Simulation summary

Compound	Symmetry	System	Method	Remark	Result	measured
TiO2	P3221, no. 154	uniaxial strain ∥ [1-100]: -0.8%	RPBE	-	calculated Eg^dir 3.566 eV	unstrained TiO2 (anatase, I41/amd): smallest direct gap = 3.98 eV (experiment quoted from earlier work)
InGaNSb	Pmm2, no. 25	-	PBEsol	-	incompressibility 72 GPa	-
TaNbWC3	I4mm, no. 107	-	rev-vdW-DF2	doubtful: it includes the strain energy of another functional's geometry	formation enthalpy -0.4 eV/atom	-
CsLaTiNbO6	F-43m	-	PBE	-	cell volume per atom 13 Å³ per atom	-
TaNb4N5	Amm2, no. 38	-	r2SCAN	-	density of electronic states g(E) within roughly 0.2 eV on either side of the Fermi level 0.075 states/eV per atom	-
GeSb2SeTe3	-	2D slab, uniaxially strained in-plane by +1.2%, normal to a shortest lattice vector	LDA	doubtful	ionization potential (IP) 5.8 eV	-
CdGa2Se4	I-4, no. 82	with the lattice vectors of CdGa2S4	PBEsol	-	lowest optical phonon frequency at Γ (imaginary shown as negative) 62.98 1/cm; relative permittivity εr (electronic contribution, averaged over directions) 8.636; long-wavelength index of refraction (isotropic average) 2.939	unstrained CdGa2Se4 (I-4): electronic permittivity = 6.7 (in the basal plane)
MgZnO2	P3m1, no. 156	-	PET-OMAD-S (machine-learned potential)	-	cell volume per atom 12 Å³ per atom	-
ZrTiN2	R-3m, no. 166	-	PBE	-	density of electronic states g(E) within roughly 0.2 eV on either side of the Fermi level 0.379 states/eV per atom	-
beta-NaFeO2-type LiInS2	-	under +1.5% shear between [100] and [010]	PBE+D3(BJ)	-	calculated Eg^dir 2.210 eV	unstrained LiInS2 (orthorhombic wurtzite-type (beta-NaFeO2 type), Pna21): band gap = 3.72 eV (single crystal, 80 K, optical absorption edge)
Ta3Mo3Si2C4	P3m1, no. 156	-	PET-OMat-S (machine-learned potential)	-	c44 173.9 GPa	-
CuAu-I ordered GaInAs2	P-4m2, no. 115	under 1.5 GPa pressure	PET-MAD-S 1.6+D3(BJ) (machine-learned potential)	-	cell volume per atom 25 Å³ per atom	-